Within LDA, CaAgSeCl [R-3m] is found to have a volume of 22.6 Å³/atom.

In the lab, unstrained HgSe (F-43m) shows a volume of 28.07 Å³/atom (diffraction). Within WC, tiemannite (mercury selenide) (-3% biaxial strain in the (111) plane) is found to have a volume of 28.2 Å³/atom.

Within optB88-vdW, Sr3AlO [Pm-3m] is found to have a volume of 27.4 Å³/atom.

Al4PAs3 [R3m, #160] (-1% biaxial strain in the (0001) plane) was studied in r2SCAN, where its volume equals 21.9 Å³/atom.

RuFrF6 [R-3m, #166] was studied in PBEsol, where its volume equals 19.4 Å³/atom.

Hf3N [R-3c, #167] was studied in HISS, where its volume equals 17.4 Å³/atom.

SnNiNb [F-43m, #216] (at 3 GPa) was studied in HSE06, where its volume equals 17.2 Å³/atom.

Within r2SCAN+rVV10, NiCo3Si2 [P-4m2, #115] is found to have a volume of 11.8 Å³/atom.